{"compound": "zinc-blende InP", "space_group": "F-43m", "system": "-4.5% biaxial strain in the (001) plane", "method": "SevenNet-0 (machine-learned potential)", "remark": "without LO-TO splitting", "highest-frequency Γ mode without LO–TO splitting [1/cm]": 278, "experimental value": "unstrained InP (zinc blende (B3), F-43m): highest zone-centre phonon 306.9 cm⁻¹ (confocal micro-Raman)"}
{"compound": "WInAl5O12", "space_group": "No. 1", "method": "PBE", "ΔHf [eV atom⁻¹]": -2.52}
{"compound": "CsNaCoO2", "space_group": "Cccm", "method": "r2SCAN", "largest local magnetic moment (spin contribution) [μB]": 2.510}
{"compound": "Mn2YbSb2", "space_group": "No. 164", "method": "r2SCAN+rVV10", "remark": "4f moments left out", "net spin moment [μB/atom]": 0.00}